DFT results

Crystal & Symmetry & Theory & Volume [Å^3/atom] & measured \\
\hline
La$_3$PdIn$_{11}$ & P4/mmm & DFT-r2SCAN & 25.9 & - \\
ErNiSi$_2$ & Cmcm & DFT-r2SCAN & 15.8 & volume = 15.99 Å³/atom (295 K, diffraction) \\
h-yttrium orthoferrite & P6$_3$cm & r2SCAN+U & 12.5 & YFeO3 (Pnma): volume = 11.19 Å³/atom (diffraction) \\
Y5Ir4Si10 & P4/mbm & DFT-r2SCAN & 17.8 & - \\
Mg6RhAg3 & P21/m & DFT-r2SCAN & 17.9 & - \\
Ni$_2$RuPt & I-4m2 & DFT-r2SCAN & 12.5 & - \\
NdOsO$_4$ & Pna2$_1$ & DFT-r2SCAN & 12.9 & volume = 12.82 Å³/atom (diffraction) \\
Cs$_3$HgMn$_2$Cl$_9$ & R-3m & r2SCAN+U+rVV10 & 28.1 & - \\
NdMnO4 & I41/amd & r2SCAN+U & 14.3 & - \\
K2CeInBr8 & P2/m & r2SCAN+U & 37.2 & - \\
Li$_2$PbPuSe$_4$ & P2/m & DFT-r2SCAN & 24.6 & - \\
Y$_4$PtZn & F-43m & DFT-r2SCAN & 25.8 & - \\
CaTi$_4$N$_6$ & Cmcm & DFT-r2SCAN & 10.6 & - \\
Ga$_2$ThCl$_6$ & P2$_1$/c & r2SCAN+rVV10 & 29.2 & - \\
Fe$_4$Al$_3$Si & P4/mmm & DFT-r2SCAN & 11.9 & - \\
TlInO$_2$ & R-3m & DFT-r2SCAN & 15.5 & - \\